Compound	Space group	Case	Method	Result	experiment
Zr2Se3Br	P-3m1	-	r2SCAN+rVV10	formation energy -1.53 eV/atom	-
Li2NiO2	Immm	temperature: 300	r2SCAN+rVV10	share of the heat-carrying phonons' scattering that is by four-phonon collisions at 300 K by the Boltzmann equation in r2SCAN 6 %; free path beyond which half of the heat is carried at 300 K by the Boltzmann equation in r2SCAN 49.8 nm	-
UPt2B	P6_222	-	r²SCAN	magnetic moment 0.00 μB/atom	-
Nb2VGeB4	P-6m2	-	r²SCAN	shear modulus 145 GPa; Young's modulus 363 GPa	-
gamma-AgI	-	-	r2SCAN+rVV10	bulk modulus 32 GPa	bulk modulus 24.3 GPa (zincblende)
LuScF6	Fm-3m	-	HSE	calculated least direct gap 9.43 eV; density 3.86 g/cm³	-
Be2ScF7	Cmmm	-	GGA-PBE	density 1.71 g/cm³; energy above competing phases 16 meV/atom; cohesive energy 5.49 eV/atom	-
Tm2Ni9Be8	R-3m	-	GGA-PBE	bulk modulus 142 GPa	-
NaCuFe2S4	Pc	-	r²SCAN	largest atomic moment 3.38 μB; magnetisation 0.00 T; lead of parallel spins over the best other order -492.4 meV per magnetic atom	-
CoV2O6	C2/m	-	r2SCAN+U	largest atomic moment 2.48 μB; magnetisation 0.00 T; lead of parallel spins over the best other order -13.6 meV per magnetic atom	CoV2O6 (P-1): saturation moment per atom 0.3222 μB (powder, in a saturating field, 2 K, magnetisation isotherm)
V3PtC	Pm-3m	-	r²SCAN	bulk modulus 226 GPa	-
TlSe-type TlInSe2	-	-	HSE	calculated least direct gap 1.13 eV	smallest direct gap 1.36 eV (TlSe type, single crystal, forbidden direct transition, extrapolated to zero pressure, optical absorption)
KMo3Te3	P63/m	-	r2SCAN+rVV10	volume 26.4 Å³/atom	-
Tl2HgF6	F-43m	-	HSE	calculated least direct gap 2.91 eV	-
Cs2GeF6	Fm-3m	-	r²SCAN	centre of the filled Cs p states -3.83 eV	-
PbF2	P-62m	-	r2SCANh	calculated band gap 4.36 eV	PbF2 (cubic, Fm-3m): band gap 5.0 eV